Simulation summary

HSE06+D3(BJ) predicts that ZrIn2N2 [No. 166] has an average volume per atom of 16 Å3/atom.

EAM (force field) predicts that Pt5Mo [No. 65] has a B0 of 246 GPa.

DFT-PBEsol gives CuPt7 [No. 225] an average volume per atom of 15 Å3/atom. As measured, CuPt7 (Fm-3m) has a volume of 14.77 Å³/atom (diffraction).

PET-OMAD-S (machine-learned potential) gives ZnAl2Ba3 [No. 123] a formation energy per atom of -0.1 eV per atom.

r2SCAN+rVV10 gives Ta2N [No. 194] a formation energy per atom of -0.8 eV per atom. As measured, Ta2N (hexagonal L'3, P63/mmc) has a formation enthalpy of -64.7 kcal/mol (298 K).

rVV10 predicts that WTiSe3Te [P3m1] has a formation energy per atom of -0.6 eV per atom.

DFT-PBEsol gives Hg3CdTeSe3 [No. 8] an average volume per atom of 30 Å3/atom.

TM predicts that TlNi2Fe2 [No. 166] has a D(E) averaged from about 0.2 eV below to about 0.2 eV above EF of 0.951 states/eV per atom, a spin polarization near EF of -57.95 % and a largest local spin magnetic moment μ_spin of 2.715 μ_B.

DFT (r2SCAN) gives La4Hg3Zn [P4/mmm] (at 8 GPa) an average volume per atom of 26 Å3/atom.

RPA@PBEsol gives VFeCoAl [F-43m] (remark: doubtful: it includes the strain energy of another functional's geometry) a formation energy per atom of -0.3 eV per atom.

DFT-PBEsol gives Au4Sr3Ba5 [No. 8] an average volume per atom of 45 Å3/atom.

LAK predicts that Ti2As [No. 189] has a formation energy per atom of -0.8 eV per atom.

WC gives ZnPt4Co [No. 123] a magnetization M of 0.4 μB per atom.

DFT-PBEsol predicts that SnSr2O3Se [No. 40] (remark: doubtful) has a hole conductivity effective mass (directional harmonic mean) of 0.995 mₑ.

GAM predicts that RuMo2 [No. 67] (on the lattice of Mo2Ag) has a D(E) averaged from about 0.2 eV below to about 0.2 eV above EF of 1.341 states/eV per atom.

DFT-PBEsol gives Zn2Cd2SSeTe2 [Fmm2] a B0 of 53 GPa.

DFT (LDA) predicts that In3CuSb2S2 [No. 115] has a formation energy per atom of -0.3 eV per atom.

DFT (r2SCAN) predicts that CuHfSrAs2 [No. 119] has a D(E) averaged from about 0.2 eV below to about 0.2 eV above EF of 0.599 states/eV per atom.

B1WC predicts that Al3PAs2 [No. 156] (on the lattice of Al3PSb2) has a calculated minimum direct energy gap of 1.891 eV.

DFT (r2SCAN) gives BaSr3Zn2 [P4mm] (remark: without LO-TO splitting) a top zone-centre optical mode of 113 cm^-1.

DFT-PBEsol gives Cs2GeCl5I [I4mm] (+1.5% biaxial strain in the (110) plane, other dimensions held) (remark: without LO-TO splitting) a top zone-centre optical mode of 297 cm^-1.

DFT-PBEsol gives Al3AsSb2 [No. 186] a speed of sound (shear waves, polycrystal) of 2.726 km/s and a Debye temperature (elastic) of 301.4 K.

DFT-PBEsol predicts that CdB2ZrS3O3 [No. 1] has an average volume per atom of 17 Å3/atom.

hybrid DFT (HSE06) gives CdLiCsS2 [No. 156] a calculated band-gap energy of 2.5 eV.